Computed values

compound; space group; case; method; remark; result; experimental value
calcium hydride (CaH2); P42/mnm; at a pressure of 16 GPa; PBE+D3(BJ); -; mean atomic volume 11.0 Å³ per atom; CaH2 (Pnma) at ambient pressure: volume 12.23 Å³/atom (293 K, diffraction)
PbSnSTe; P21/m; -; MACE-MPA-0 (machine-learned potential); -; energy per atom referenced to the R3m atomic arrangement 5.543 meV/atom; -
Ba2ScSbO6; P4/mmm; -; DFT (r2SCAN); -; mean atomic volume 14.0 Å³ per atom; -
barium monoferrite (BaFe2O4); Cm; -; DFT (r2SCAN); -; calculated lowest unoccupied minus highest occupied band energy on the Brillouin-zone sampling grid (can exceed the band gap, 0 if smaller than 0.1 eV) 2.44 eV; -
MgZnO2; P3m1; -; DFT (PBE); doubtful: it includes the strain energy of another functional's geometry; energy relative to the Cmmm phase (form 1) -22.21 meV/atom; -
delafossite CuRhO2; R-3m; +1.6% axial strain along [1-100] at fixed cross-section; DFT (r2SCAN); doubtful; harmonic mean of the directional hole effective masses 2.021 m_e; -
FeSi2; P4/mmm; -; MACE-MPA-0 (machine-learned potential); without LO-TO splitting; maximum zone-center phonon frequency (no LO-TO splitting) 459 1/cm; -
ordered Sn0.25Si0.75C; P-43m; +1% biaxial (111) strain at constant perpendicular cell length; DFT (PBEsol); -; static dielectric constant 11.8; -